Calculated properties

According to PBE, WO2 (P21/c) has a volume of 10 Å³/atom. Experiment gives it a volume of 11.09 Å³/atom (diffraction). According to RPBE+D3, Mg2ZnO3 (C2/m) (ε_biax = -3% in the (010) plane) has a theoretical band gap of 3.2 eV.